{"compound": "Mg2AuInS4", "space_group": "Cm, No. 8", "system": "(31-3) surface plane", "method": "r2SCAN", "remark": "perhaps lowered by a distortion", "surface energy [J/m2]": 0.4}
{"compound": "Al2GeTe", "space_group": "I-42d, No. 122", "method": "r2SCAN", "lattice thermal conductivity in its best direction at 300 K by the Boltzmann equation in r2SCAN [W/(m K)]": 22.80}
{"compound": "Ca2AlCrO5", "space_group": "Ima2, No. 46", "method": "r²SCAN+U", "largest atomic moment [μB]": 2.35, "magnetisation [T]": 0.00, "lead of parallel spins over the best other order [meV per magnetic atom]": -85}
{"compound": "Mn3C", "space_group": "Pnma, No. 62", "method": "r2SCAN", "remark": "the magnetic order is undecided", "net magnetic moment [μB/atom]": 0.7}
{"compound": "ScAg2In4", "space_group": "P4/mmm, No. 123", "method": "r2SCAN", "volume [Å³/atom]": 22}
{"compound": "NaCl-type SnSb", "method": "r2SCAN", "bulk modulus [GPa]": 58}
{"compound": "NaZn2GaSe4", "space_group": "I-42m", "method": "r2SCAN", "density [g/cm³]": 4.55, "energy above competing phases [meV/atom]": 48, "cohesive energy [eV/atom]": 3.01}
{"compound": "Bi12AlO20", "space_group": "I23, No. 197", "method": "r²SCAN+rVV10", "bulk modulus [GPa]": 69}
{"compound": "Ca3Al2O6", "space_group": "I4/mmm, No. 139", "method": "HSE06", "volume [Å³/atom]": 11, "measured": "Ca3Al2O6 (Pm-3m): volume 13.43 Å³/atom (diffraction)"}
{"compound": "D8m W5Si3", "method": "r2SCAN", "shear modulus [GPa]": 137, "Young's modulus [GPa]": 354}
{"compound": "HfWO4", "space_group": "I4_1/amd, No. 141", "method": "r²SCAN+U", "bulk modulus [GPa]": 287}
{"compound": "Na6Au2Zn", "space_group": "C2/m, No. 12", "method": "r2SCAN", "density [g/cm³]": 4.11, "cohesive energy [eV/atom]": 1.82, "states at Fermi level [per eV per atom]": 0.307}
{"compound": "Mg5SbI4", "space_group": "I4/m, No. 87", "method": "r²SCAN+rVV10", "calculated band gap [eV]": 0.0}
{"compound": "CaIn2P2", "space_group": "P6_3/mmc, No. 194", "system": "(21-30) surface plane", "method": "r2SCAN", "surface energy [J/m2]": 0.8}
{"compound": "La2NiP", "space_group": "Cmcm, No. 63", "method": "r2SCAN", "density [g/cm³]": 5.75, "energy above competing phases [meV/atom]": 38, "states at Fermi level [per eV per atom]": 0.56}
{"compound": "CuAl2-type Ta2Ni", "space_group": "I4/mcm, No. 140", "system": "(310) surface plane, spin polarization neglected", "method": "r2SCAN", "work function [eV]": 4.2}
{"compound": "calcite-type AlBO3", "space_group": "R-3c", "method": "BSE on r²SCAN", "linear dichroism of the O K edge [Mb]": 2.72, "depth of the O K edge's first peak under the conduction band by the Bethe-Salpeter equation [eV]": 2.7}
{"compound": "LaCrTeO6", "space_group": "P-31c, No. 163", "method": "HSE06", "free path beyond which half of the heat is carried at 300 K by the Boltzmann equation in HSE06 [nm]": 26.2, "share of the heat-carrying phonons' scattering that is by four-phonon collisions at 300 K by the Boltzmann equation in HSE06 [%]": 4.9}
{"compound": "ZrTi3N4", "space_group": "Pm-3m", "method": "r2SCAN", "root-mean-square Fermi velocity [10⁵ m/s]": 7.19, "plasma frequency along a [eV]": 7.47, "plasma frequency along b [eV]": 7.47, "plasma frequency along c [eV]": 7.47}
{"compound": "grattarolaite (Fe3O3(PO4))", "method": "HSE06", "free path beyond which half of the heat is carried at 300 K by the Boltzmann equation in HSE06 [nm]": 25.3, "share of the heat-carrying phonons' scattering that is by four-phonon collisions at 300 K by the Boltzmann equation in HSE06 [%]": 23.7}
{"compound": "GeSbTe3", "space_group": "R3m", "method": "Eliashberg theory (on r²SCAN's linear response, with PBEsol's spin-orbit correction)", "product of λ and the phonons' mean square energy in r2SCAN, with any correction for spin-orbit coupling [meV²]": 53, "logarithmic mean energy of the phonons that couple in r2SCAN, with any correction for spin-orbit coupling [meV]": 7.1}
{"compound": "hcp Hf", "space_group": "P63/mmc", "system": "(10-12) surface", "method": "r2SCAN", "work function [eV]": 3.6, "measured": "Hf (P63/mmc): work function 3.9 eV (commercially pure, 0.2-3% Zr)"}
{"compound": "TiAsTe", "space_group": "Immm, No. 71", "method": "r²SCAN+rVV10, with independent particles", "film's extinction coefficient k at 193 nm": 1.86, "film's refractive index n at 193 nm": 1.43, "thickness for an optical density of 3 at 193 nm [nm]": 59}
{"compound": "trigonal Mg3Bi2", "method": "Meep, on r²SCAN with the gap of HSE06", "wire-grid extinction ratio at 193 nm [dB]": 7.7, "wire-grid transmittance at 193 nm [%]": 27}